First-principles data

1. MgSiAsP in I212121: MACE-MPA-0 (machine-learned potential) volume 22.5 Å³ per atom
2. GaB3As3Sb in P3m1, #156: SevenNet-0+D3(BJ) (machine-learned potential) lowest Γ-point phonon frequency excluding acoustic modes (imaginary reported as negative) 53.03 cm^-1
3. La2BiSb in P4/mmm, #123: r2SCAN (remark: without LO-TO splitting) maximum zone-center phonon frequency (no LO-TO splitting) 122 cm^-1
4. cubic rhenium(VI) oxide: vdW-DF volume 13.8 Å³ per atom [measured: volume = 13.02 Å³/atom (diffraction)]
5. zinc metatitanate (ZnTiO3) in Pnma, #62: rigid-ion Morse (force field) volume 10.0 Å³ per atom
6. CuScCl4 in I-4, #82: WC calculated energy band gap 2.26 eV
7. HfSn2Se6 in C2/m, #12: rVV10 compression modulus 35 GPa
8. tin(IV) selenide (SnSe2) in R-3m, #166: r2SCAN+rVV10 volume 26.8 Å³ per atom [measured: SnSe2 (P-3m1): volume = 25.74 Å³/atom (diffraction)]
9. NiAs-type niobium(II) sulfide, -2% uniaxial deformation along [1-100]: HISS calculated energy band gap 0.00 eV
10. Cd4SSe3 in Pm, #6, ε_biax = +0.8% in the (001) plane: HSE06 (remark: without LO-TO splitting) maximum zone-center phonon frequency (no LO-TO splitting) 257 cm^-1
11. Ca4As2BrI in R-3m, #166, [11-20]–[1-100] shear strain: +4.5%: r2SCAN+SOC E_strain 4.851 meV per atom, tangential stress 1.163 GPa
12. TaRuO4 in Cmmm, #65: PBEsol (remark: doubtful) E_f -1.95 eV/atom
13. V5Pt in Cmmm, #65: r2SCAN+SOC volume 13.4 Å³ per atom
14. La4BiSbO4 in Cmmm, #65: HSE06 E_f -2.83 eV/atom
15. LaCuOTe in P4/nmm: HSE06 volume 20.6 Å³ per atom
16. InGa2N3 in Imm2, #44, +2% biaxial (100) strain at constant perpendicular cell length: r2SCAN E_strain 12.68 meV per atom, average in-plane normal stress (+ tensile, − compressive) 7.903 GPa